DFT results

Task: estimate the r²SCAN+U result for Co3 Li5 O8 in P2/m, #10.
Answer: volume 7.9 Å³ per atom

Task: estimate the r2SCAN result for Ni11Fe4S16 in P3m1.
Answer: volume 14.6 Å³ per atom

Task: estimate the PBE result for Li3VS4 in P-43m.
Answer: volume 26.6 Å³ per atom

Q: What does PBE give for B8 P6 Ti3 in P-3m1, #164?
A: The volume is 11.3 Å³ per atom.

Q: What does r²SCAN+D4 give for ordered Ge0.5Si0.5F4 in I4_1/a, #88?
A: The volume is 13.7 Å³ per atom.

Q: What does r2SCAN give for Mn1 Mo1 O6 V1 in P1, #1?
A: The volume is 11.6 Å³ per atom.

Task: estimate the r2SCAN result for F6 Na1 P1 in P-31c, #163.
Answer: volume 12.3 Å³ per atom
As measured, F6 Na1 P1 (Fm-3m) has a volume of 13.79 Å³/atom (diffraction).

Q: What does PBE give for Cl1 Gd1 Mn1 in P6_3/mmc, #194?
A: The volume is 24.7 Å³ per atom.

Q: What does r²SCAN+U give for Cr1 F3 Fe2 O3 in P-1, #2?
A: The volume is 11.5 Å³ per atom.

Task: estimate the PBE result for Sn1 Ti3 in Pm-3m, #221.
Answer: volume 18.1 Å³ per atom

Q: What does r2SCAN give for Cr1 F6 K2 Na1 in Fm-3m, #225?
A: The volume is 13.9 Å³ per atom.
Measurements on Cr1 F6 K2 Na1 (Fm-3m) find a volume of 14.17 Å³/atom (293 K, diffraction).

Task: estimate the rev-vdW-DF2 result for Br2 Pt1 in C2/m, #12.
Answer: volume 27.5 Å³ per atom